First-principles data

DFT-PBE run on CsCaAl6Si2 (P4/mmm, No. 123) finished: volume = 24 A^3/atom
PBE-D3 run on boron compound B(C(F)F)Cl2 at 100°C finished: transition-state energy on oxide = 0.00 eV, reaction energy on oxide = -0.59 eV, base-10 logarithm of the selectivity for oxide = -3.96
DFT-r2SCAN run on Be3Te2IBr (I-42d) finished: net spin moment = 0.0 μ_B/atom
DFT-r2SCAN run on HgBe15S16 (I-43m, No. 217) finished: net spin moment = 0.0 μ_B/atom
DFT-r2SCAN run on BaCuBi (P6_3/mmc, No. 194) finished: formation energy = -0.7 eV/atom
r2SCAN+rVV10 run on BaIn2SiSe6 (I422) finished: formation energy = -1.0 eV/atom
r2SCAN+rVV10 run on PbCu2SiS4 (Pc, No. 7), spin polarization neglected finished: volume = 20 A^3/atom
DFT-r2SCAN run on CaPd7Sb (P4/mmm, No. 123) finished: formation energy = -0.4 eV/atom
r2SCAN run on ZnTe with 10^19.7 lithium dopant atoms per cubic centimetre, synthesized at 1000 °C with the anion share set to 0.9 finished: log10 p (cm^-3) = 19.74, acceptor level measured from the valence-band edge = 0.0447 eV, log10 of the compensating charge concentration in cm⁻³ = 16.9, solid solubility as log10(atoms/cm³) = 20.71, supersaturation Δμ = -0.405 eV
DFT-r2SCAN run on YbPtAl (Pnma) finished: volume = 19 A^3/atom
DFT-HSE06 run on CuAlTe2 (P-4m2) finished: calculated Eg = 1.7 eV [observed: CuAlTe2 (I-42d): band gap 2.06 eV]
PBEsol run on WSe2: monolayer WSe2 with 2 O added and 1 Se removed, structure 992b25 finished: energy relative to the starting structure = -0.34 eV
r2SCAN+rVV10 run on CaInAlTe4 (P4/nbm, No. 125) finished: calculated Eg = 0.8 eV
DFT-r2SCAN run on B solute in (001)-oriented Si (−2% strain) in contact with I at Δμ = −0.12 eV finished: γ = 0.481 J m⁻², distance from a phase boundary = 0.81 eV, energy of segregation = 0.101 eV
LDA run on TiC/AlN (14 ML)/GaN at −2% strain with In in channel layer 4 (remark: planes in order from the GaN) finished: sheet carrier concentration = 21.3 10¹²/cm², ⟨ΦB⟩ = 2.44 eV, min. buckling of a nitride atomic layer = 0.58 Å, 2DEG depth = 7.74 Å, subband level spacing ΔE_sub = 1.16 eV
two-component LDA run on TlMnSbO6 (P312, No. 149) finished: bulk positron lifetime = 166 ps
r2SCAN+rVV10 run on LiCu4Cl5 (I-4, No. 82) finished: theoretical density = 3.82 g/cm³, energy above the convex hull of competing phases = 51 meV atom⁻¹, energy of cohesion = 3.35 eV/atom
DFT-r2SCAN run on Sr2Sb (I4/mmm) finished: theoretical density = 4.35 g/cm³, energy above the convex hull of competing phases = 31 meV atom⁻¹, energy of cohesion = 3.09 eV/atom, density of states at the Fermi energy = 0.28 per eV per atom
PBEsol run on In2O3: In2O3 with 3 O removed, in charge state +2, structure 8f586b finished: energy relative to the starting structure = -0.02 eV
HSE (33% exact exchange) defect energies in mass action run on solid solution of 40 mol% GaAs in GaP, Be-doped at a level of 10^19.24 cm⁻³, grown under hydrogen (10^−2 bar, 1000 °C, anion share 0.65) and thermally annealed at 500 °C finished: log10 p (cm^-3) = 19.24, supersaturation Δμ = -0.143 eV
The DFT code (rVV10) run on Be ZIF with 2-F linkers containing H at the 4,5-positions finished: bulk modulus K = 9.58 GPa, static permittivity = 2.09, theoretical density = 0.964 g/cm³
r2SCAN+rVV10 run on CsCuZrBr6 (P1, No. 1) finished: volume = 32 A^3/atom
DFT-r2SCAN run on (110) La2ON surface (P4/mmm, No. 123) finished: surface formation energy = 0.8 J m⁻²
DFT-r2SCAN run on ZrVSi (I4/mmm, No. 139) finished: net spin moment = 0.0 μ_B/atom
PBE run on Au3Pd on Ir(111) with an interlayer of Os (T = 90 °C, strain = +0.8%) finished: d-band centroid = -3.87 eV, minimum exchange energy with the second layer = 0.99 eV, ν(M–CO) of atop CO = 402 cm-1, CO* coverage = 0.23 ML
DFT-r2SCAN run on Sr3V2O8 (R-3m, No. 166) finished: volume = 14 A^3/atom [observed: volume 14.10 Å³/atom (diffraction)]
PBEsol run on SiC: 4H-SiC with 2 N and 1 Si added, structure 000061 finished: energy relative to the starting structure = -0.54 eV
DFT-r2SCAN run on Ba(OH)2 (P-3m1) finished: theoretical density = 3.72 g/cm³, energy above the convex hull of competing phases = 49 meV atom⁻¹, energy of cohesion = 4.37 eV/atom [observed: Ba(OH)2 (phase not stated): density 4.5 g/cm³ (298 K)]
DFT-r2SCAN run on Mg2TiO3 (P63/mmc) finished: volume = 9 A^3/atom
DFT-r2SCAN run on Nb8AsSe (Amm2, No. 38) finished: formation energy = -0.3 eV/atom
DFT-r2SCAN run on MgPd2Sn (P4/mmm, No. 123) finished: theoretical density = 8.80 g/cm³, energy above the convex hull of competing phases = 32 meV atom⁻¹, energy of cohesion = 3.93 eV/atom, density of states at the Fermi energy = 0.32 per eV per atom
DFT-r2SCAN run on LaRh (Cmcm, No. 63) finished: theoretical density = 8.50 g/cm³, energy of cohesion = 5.45 eV/atom, density of states at the Fermi energy = 0.342 per eV per atom